Calculated properties

crystal & space group & case & method & calculated bandgap [eV] & lab value \\
\hline
1T-tantalum disulphide & - & +1.2% strain applied along the [11-20] axis & r²SCAN & 0.00 & - \\
TiSe2I2 & C2/m & - & GAM & 0.67 & - \\
GeSi10C & P3m1, trigonal & - & LDA & 0.00 & - \\
gallium sesquioxide & R-3, rhombohedral & under 3 GPa & HSE06 & 4.76 & Ga2O3 (monoclinic, C2/m) at ambient pressure: band gap = 4.9 eV \\
indium(II) selenide & Pnnm, orthorhombic & - & WC & 0.82 & InSe (layered bulk crystal, polytype not specified, R3m): band gap = 1.35 eV (optical transmission) \\
Li3PSSe3 & Cm, monoclinic & - & HSE06 & 3.12 & - \\
Sr2OTe & P4/nmm, tetragonal & - & DD-RSH-CAM+SOC & 3.24 & - \\
SnGeTe2 & Cm, monoclinic & - & HSE06 & 0.49 & - \\